Compound  Symmetry  System  Method  Calculated Eg [eV]  observed
Ta4CoNi intermetallic  No. 65  superlattice period 2 + 2  r²SCAN  0.00  -
NbMoW6 intermetallic  No. 47  superlattice period 1 + 1  HSE06  0.00  -
SnSeS  Pc  2 + 2 superlattice  HSE06  2.66  SnSeS (alloy, P-3m1): band gap 1.59 eV (nanostructure, diffuse reflectance)
Sn4S2Se5Te  No. 156  -  HSE06+D3(BJ)  0.00  -